Computed values

[r²SCAN] rutile-type ZrO2 (P42/mnm): volume = 12.9 Å³/atom; vs measured: ZrO2 (P21/c): volume = 11.72 Å³/atom (diffraction)
[LAK] NiAu2InSn (P3m1, No. 156), under an applied pressure of 4.5 GPa: density of states within about 0.2 eV of the Fermi level = 0.370 states/eV per atom
[GGA-PBE] HfTe2, two-dimensional crystal, biaxial in-plane strain ε = +1%: mean distance to the nearest neighbour = 2.908 Å, height between the outermost atoms = 3.499 Å, shortest distance from Hf to its first shell of neighbours = 2.908 Å, longest distance from Hf to its first shell of neighbours = 2.908 Å
[r²SCAN] InAgO (P4/mmm, No. 123): energy of formation = -0.34 eV/atom
[rev-vdW-DF2] ordered Hf0.5Ti0.5N (P4/mmm, No. 123): elastic Debye temperature = 632.9 K
[rev-vdW-DF2] CdSn5Se6 (Cmm2): density = 5.937 g/cm³, mean distance to the nearest neighbour = 2.867 Å, lattice constant a = 7.507 Å, lattice constant b = 22.02 Å, lattice constant c = 3.993 Å, mean distance from the Se site to its 4 nearest neighbours = 2.944 Å
[r²SCAN] RuCoNi2Si8 (P2/m): theoretical band gap = 0.00 eV
[PET-MAD-S 1.6 (machine-learned potential)] CdPb2SeTe2 (P3m1, No. 156): energy of formation = -0.44 eV/atom